| crystal | symmetry | case | functional | remark | formation energy [eV per atom] | observed |
|---|---|---|---|---|---|---|
| NiW2 | Fm-3m | - | SevenNet-l3i5 (machine-learned potential) | - | 0.68 | - |
| WMo₇N₈ | P3m1 | - | r2SCAN+SOC | - | -0.48 | - |
| Bi2Sb2S3Se3 | R3m | - | PBE+D3(BJ) | - | -0.35 | - |
| AuAg₉InBi | Pm | - | DFT-PBE | doubtful: it includes the strain energy of another functional's geometry | 0.03 | - |
| SnSO₅ | Pnma | - | PBE+D3(BJ) | doubtful: it includes the strain energy of another functional's geometry | -1.34 | - |
| MoIr | R-3m | - | DFT-r2SCAN | - | -0.12 | - |
| Nb3CS2 | P-3m1 | - | DFT-PBEsol | - | -0.76 | - |
| TaOSe | Cmmm | - | DFT (LDA) | - | -1.72 | - |
| CdMn₂GeO₆ | P3̄m1 | - | DFT-PBEsol | - | -1.40 | - |
| PtGe₄Se₂Te₃ | Cm | - | DFT-PBEsol | - | -0.14 | - |
| Cs₂Na₂PBr | P4mm | - | DFT-PBE | - | -0.77 | - |
| Ca₂ZrSnO₆ | Fm3̄m | - | DFT-PBEsol | - | -2.74 | - |
| BaPbTiSnO₆ | I4̄ | - | DFT-PBE | doubtful: it includes the strain energy of another functional's geometry | -2.17 | - |
| LaNi₂Si₂ | I4/mmm | - | DFT-r2SCAN | doubtful: it includes the strain energy of another functional's geometry | -0.79 | - |
| Cs₃Co₂NiF₉ | Cm | - | PBE+U | - | -2.64 | - |
| Sc₂InAlN₄ | Cm | - | DFT (LDA) | doubtful: it includes the strain energy of another functional's geometry | -1.66 | - |
| ZrTaSi₄ | F222 | - | DFT-PBE | doubtful: it includes the strain energy of another functional's geometry | -0.51 | - |
| TaNbO₅ | C2/m | C2/m order with 0% unlike pairs | DFT-PBEsol | doubtful: it includes the strain energy of another functional's geometry | -2.69 | - |
| ZnHg₃Te₄ | P4̄3m | - | PET-OMat-S (machine-learned potential) | - | -0.23 | - |
| Sr₂ZrTiO₆ | I4/m | - | DFT-r2SCAN | doubtful: it includes the strain energy of another functional's geometry | -3.56 | - |
| K₂TaNbO₆ | Amm2 | - | DFT-PBEsol | - | -2.70 | - |
| CoNiGe₂ | Pmc2₁ | - | DFT-PBEsol | - | -0.35 | - |
| InGaAlN3 | Cm | - | SCAN | doubtful: it includes the strain energy of another functional's geometry | -0.72 | - |
| Pt₂GeSi | Pmc2₁ | - | DFT-r2SCAN | doubtful: it includes the strain energy of another functional's geometry | -0.57 | - |
| Al₂B₃N₄P | Cm | - | DFT (LDA) | doubtful: it includes the strain energy of another functional's geometry | -0.86 | - |
| epsilon-Ti₂N | P4₂/mnm | - | SCAN | - | -1.51 | formation enthalpy -397.4 kJ/mol (handbook value quoted as experimental) |
| Pb₃Ge₃STe₅ | Pmmm | - | DFT-r2SCAN | - | -0.16 | - |
| SiC | P-6m2 | - | RPBE | - | 1.04 | SiC (phase not stated): formation enthalpy -65.3 kJ/mol (298 K, marked uncertain) |
| Sr₂MoReO₆ | Fm3̄m | - | DFT-PBEsol | - | -2.31 | - |
| Tl3AsSe3 | R3m | - | DFT-r2SCAN | - | -0.38 | - |
| Cr₂SeTe | Pmn2₁ | - | DFT-PBEsol | - | -0.07 | - |
| Pb2TiHfO6 | Pmm2 | - | DFT (LDA) | - | -2.71 | - |